{"formula": "Mo1 W3", "sg": "Pm-3m, no. 221", "xc": "GGA-PBEsol", "cell volume per atom [Å^3/atom]": 15.9}
{"formula": "Zr2VCN2", "sg": "P-3m1", "xc": "SevenNet-0 (machine-learned potential)", "cell volume per atom [Å^3/atom]": 11.4}
{"formula": "TiZr2N3", "sg": "P-3m1", "xc": "r²SCAN", "cell volume per atom [Å^3/atom]": 11.2}
{"formula": "ScInN2", "sg": "P-4m2", "case": "+2% biaxial strain in the (001) plane", "xc": "PET-OMAD-S (machine-learned potential)", "cell volume per atom [Å^3/atom]": 15.0}
{"formula": "As2 Ca1 Zn2", "sg": "P-3m1, no. 164", "xc": "GGA-PBEsol", "cell volume per atom [Å^3/atom]": 20.4, "measured": "volume = 21.03 Å³/atom (diffraction)"}
{"formula": "TiMo", "sg": "Pm-3m", "xc": "GGA-PBE", "cell volume per atom [Å^3/atom]": 16.0}
{"formula": "Al3 Cu1", "sg": "Pm-3m, no. 221", "xc": "GGA-PBE", "cell volume per atom [Å^3/atom]": 15.1}
{"formula": "Ni1 Sb1 Y1", "sg": "F-43m, no. 216", "case": "+1.5% uniaxial strain along [001]", "xc": "PET-OMat-S (machine-learned potential)", "cell volume per atom [Å^3/atom]": 21.6, "measured": "unstrained Ni1 Sb1 Y1 (F-43m): volume = 20.96 Å³/atom (diffraction)"}